First-principles data

With r2SCAN+U, we obtain for orthorhombic Al1 O5 Sr2 V1 in Ima2, No. 46 a convex hull distance ΔE$_{hull}$ of 0.0 meV/atom and a volumetric mass density of 4.70 g/cm^3.
Calculations on triclinic Bi3 In2 in P1, No. 1 with r2SCAN+rVV10 yield a 5s-projected electron count per In site in the occupied bands of 1.4, an In 5s-band center vs. E$_{F}$ (occupied states) of -4.77 eV, a 5p-projected electron count per In site in the occupied bands of 1.7, a 6s-projected electron count per Bi site in the occupied bands of 1.8, a Bi 6s-band center vs. E$_{F}$ (occupied states) of -10.75 eV and a 6p-projected electron count per Bi site in the occupied bands of 3.1.
Calculations on rhombohedral B2 Ce2 Ir5 in R$\bar{3}$m, No. 166 with r2SCAN yield a shear modulus of 102 GPa, an E-modulus of 266 GPa, a ν of 0.30, a volumetric mass density of 15.3 g/cm^3, a K of 224 GPa and a Ranganathan–Ostoja-Starzewski anisotropy index of 0.50.
Calculations on MnCo2 in P-3m1 with r2SCAN yield an ε″ (interband, 0.5 eV) of 52, an ε″ (interband, 0.75 eV) of 27, an ε″ (interband, 1 eV) of 24, an ε″ (interband, 1.25 eV) of 21, an ε″ (interband, 1.5 eV) of 21 and an ε″ (interband, 2 eV) of 17.
With r2SCAN+rVV10, we obtain for orthorhombic Ba1 Mg1 Pd1 in Cmcm, No. 63 a Mg quadrupolar coupling constant C$_{Q}$ (absolute value) of 0.331 MHz, a maximum magnesium nuclear quadrupole resonance (NQR) frequency of 0.096 MHz, a V$_{zz}$ at the Pd nucleus of -2.92 ×10²¹ V/m², a Pd quadrupolar asymmetry parameter η$_{Q}$ of 0.00, a Pd quadrupolar coupling constant C$_{Q}$ (absolute value) of 46.6 MHz and a maximum palladium nuclear quadrupole resonance (NQR) frequency of 14.0 MHz.
Calculations on orthorhombic ordered La$_{2}$AsTe$_{0.5}$S$_{0.5}$ in Imma, No. 74 with r2SCAN+rVV10 yield a R at λ = 450 nm of 27 %, a R at λ = 550 nm of 27 %, a R at λ = 633 nm of 19 % and a R at λ = 650 nm of 18 %.
With r2SCAN+rVV10, we obtain for gray As in R-3m an elastic modulus c$_{11}$ of 139 GPa, an elastic modulus c$_{12}$ of 48.2 GPa, an elastic modulus c$_{13}$ of 31.6 GPa, an elastic modulus c$_{33}$ of 28.1 GPa, an elastic modulus c$_{44}$ of 39.1 GPa and an elastic modulus c$_{14}$ of -24.7 GPa. Experiment gives it a C11 of 130.2 GPa (single crystal, ultrasonic pulse echo), a C12 of 19.7 GPa (α-As), a C13 of 64.3 GPa (single crystal, ultrasonic pulse echo), a C33 of 59.11 GPa (295 K, quoted from Pace et al.) and a C44 of 22.5 GPa (trigonal, single crystal, 298 K).
Calculations on monoclinic Cl1 I1 Sr1 in P2$_{1}$/m, No. 11 with r2SCAN+rVV10 shifted to the HSE06 gap yield a direct absorption onset at α = 1 μm⁻¹ of 5.49 eV, a calculated absorption onset relative to the band gap of 0.14 eV, a direct absorption onset at α = 10 μm⁻¹ of 5.77 eV, a direct contribution to the absorption coefficient at 589 nm of 0.00 per μm and a theoretical maximum power conversion efficiency of a 0.5 μm thick solar cell from direct absorption of 0.0 %.